DFT results

With r2SCAN, we obtain for mercury-site tantalum in metacinnabar (mercury sulfide) (1 in 16) (remark: doubtful: the moment doesn't fit the electron count, so bands are partly filled on this k-mesh) a theoretical HOMO-LUMO gap of 0.000 eV.
Calculations on tetragonal Pb4MgS5 in No. 79 with r2SCAN yield an average volume per atom of 25 Å^3/atom.
Calculations on a neutral As vacancy (site 4 of 5) in GaAl7P3As5 in Pm (32-atom cell) with DD-RSH-CAM (remark: doubtful) yield a net spin magnetisation per cell of 1 Bohr magnetons.
With HSE06, we obtain for the (100) tetragonal ordered In0.2Al0.8N surface in No. 82 (10.6 Å film) a theoretical band-gap energy of 1.9 eV. Measurements on In0.2Al0.8N (alloy, P63mc) find a band gap of 4.24 eV (film, along c, 300 K, spectroscopic ellipsometry).
With r²SCAN+D3(BJ)-ATM, we obtain for an ultrathin sheet of rhombohedral ZrSe2 (zirconium diselenide) in No. 166 (4 layers) a conduction band minimum below the vacuum level of 5.3 eV. As measured, ZrSe2 (P-3m1) has an electron affinity of 5.02 eV ((001) face, photoemission threshold minus known band gap).
With HSEsol, we obtain for monoclinic BaNiSiGe in No. 6 a N(E) within ~0.4 eV of E_F of 0.432 states/eV per atom and an enthalpy of mixing ΔH_mix from the Cmcm end members BaNiGe2 and BaNiSi2 of 4.904 meV/atom.
With vdW-DF2, we obtain for WCoNi2 in I4/mmm (remark: doubtful: it includes the strain energy of another functional's geometry) a formation energy per atom of 0.1 eV per atom.
With MS-PBEl, we obtain for the (001) monoclinic SrCaAg surface in No. 12 (7.2 Å film) a theoretical band-gap energy of 0.0 eV.
Calculations on the (110) cubic LiBa2RuO6 surface in No. 225 (11.3 Å film) with HISS yield a magnetic moment of 0.1 μ_B/atom.
Calculations on the neutral phosphorus vacancy in tetragonal Zr2Cu2Si2AsP in No. 99 (32-atom cell, from the pure elements) with r²SCAN+SOC (remark: doubtful: it includes the strain energy of another functional's geometry) yield a formation enthalpy of 2.6 eV.
With rev-vdW-DF2, we obtain for a neutral magnesium-on-copper antisite (site 2 of 2) in hexagonal MgCu6Al in No. 187 (24-atom cell) a N(E) within ~0.4 eV of E_F of 0.298 states/eV per atom.
Calculations on the (101) tetragonal MgSc2Pd3 surface in No. 123 (9.3 Å film) with r²SCAN+rVV10 yield an electron work function of 3.5 eV.